Computed values

formula	symmetry	case	experiment	theory	remark	result
trigonal B6AsP5	P3m1, no. 156	-	-	HSE	-	calculated band gap 1.59 eV
orthorhombic Cs2MgSn	Cmcm, no. 63	(110) face	-	r²SCAN	-	E_surf 0.09 J/m2
monoclinic Cu3Ga2IrO6	C2/m, no. 12	-	-	HSE	-	calculated band gap 2.40 eV
hexagonal LaTa3Se6	P63/mcm, no. 193	-	-	r²SCAN+rVV10	-	D_calc 8.25 g cm⁻³; formation energy ΔE_cp relative to the most competing phases 0 meV/atom; crystal binding energy relative to isolated atoms 5.79 eV per atom
trigonal KBa6TiRu4O18	P-3m1, no. 164	-	-	r²SCAN+rVV10	-	compression modulus 78 GPa
triclinic Ag7Te4	P1, no. 1	-	Ag7Te4 (P6/mmm): volume = 24.29 Å³/atom (diffraction)	r²SCAN+rVV10	-	mean atomic volume 23.3 Å^3/atom
rhombohedral LiZr6BCl12	R-3, no. 148	neutral V_Cl defect	-	r²SCAN+rVV10	-	change in net spin moment caused by a single vacancy 1 Bohr magnetons
monoclinic Bi7MoO8(NO3)8	Cm, no. 8	-	-	r²SCAN+rVV10	-	magnetic moment 0.00 μ_B/atom
rhombohedral AgBiS2	R-3m, no. 166	(10-14) face	-	the study of adsorption in HSE06 (starting from r²SCAN+rVV10's structures)	-	HSE06 adsorption energy of O 1.99 eV; HSE06 adsorption energy of S 0.52 eV; ΔΔE_ads(O − S) from HSE06 hybrid DFT 1.47 eV
Ca2Cu3Be4Al3	Cmmm	-	-	r²SCAN	-	compression modulus 90 GPa
tetragonal Ca4LaAsTe4	I4/m, no. 87	-	-	r²SCAN+rVV10	-	calculated band gap 1.15 eV
monoclinic HfNTe	P2/c, no. 13	-	-	r²SCAN	-	D_calc 7.06 g cm⁻³; formation energy ΔE_cp relative to the most competing phases 44 meV/atom; crystal binding energy relative to isolated atoms 5.80 eV per atom
tetragonal LaVO4	I41/a, no. 88	(114) face	-	r²SCAN+rVV10	-	E_surf 1.04 J/m2
orthorhombic AgSbO3	Pmma, no. 51	-	AgSbO3 (Fd-3m): band gap = 2.3 eV (powder, spectroscopic ellipsometry); AgSbO3 (phase not stated): band gap = 2.4 eV	HSE	-	calculated direct gap E_g^dir 1.86 eV; calculated E_g^SOC 1.54 eV
tetragonal Hf2Si2SbTe	P4/nmm, no. 129	-	-	r²SCAN+rVV10	-	mean surface energy of the equilibrium morphology 0.55 J/m2; area fraction of the dominant facet family in the Wulff shape 74 %; flatness of the minimum-surface-energy crystal shape 5.55; elongation of the Wulff polyhedron 1; Wulff shape sphericity Ψ 0.58; formation energy of a 5 nm nanoparticle -0.538 eV per atom
triclinic Ca2Mo3O8	P-1, no. 2	-	-	r²SCAN+U	the magnetic order is undecided	largest atomic magnetic moment 1.08 Bohr magnetons; magnetization 0.13 T
monoclinic Ni7CoNSe15	Cm, no. 8	-	-	HSE	-	calculated band gap 0.00 eV
GaVF5	C2/c	(001) surface, slab: large	-	the study of adsorption in HSE06 (starting from r²SCAN's structures)	-	HSE06 adsorption energy of H 0.53 eV
triclinic PtAl7F24	P-1, no. 2	-	-	r²SCAN0	-	calculated band gap 4.25 eV
Zr9Ga2C6	C2/m	-	-	r²SCAN	-	mean atomic volume 16.1 Å^3/atom
cubic ordered Hf0.5Zr0.5C	Fd-3m, no. 227	(100) face	-	r²SCAN	-	E_surf 1.79 J/m2
rhombohedral LiZn2PSe	R3m, no. 160	-	-	r²SCAN+rVV10	-	shear modulus 40 GPa; tensile modulus 100 GPa
rhombohedral GaAlO3	R3c, no. 161	-	-	HSE	-	bulk modulus calculated with the HSE06 hybrid functional 245 GPa; HSE06 shear modulus G 132 GPa; elastic modulus E at the HSE06 level 335 GPa
Zr3Ni5Pd4	Amm2	-	-	r²SCAN	-	D_calc 9.59 g cm⁻³; formation energy ΔE_cp relative to the most competing phases 56 meV/atom; crystal binding energy relative to isolated atoms 5.29 eV per atom; DOS at the Fermi level 0.37 per eV per atom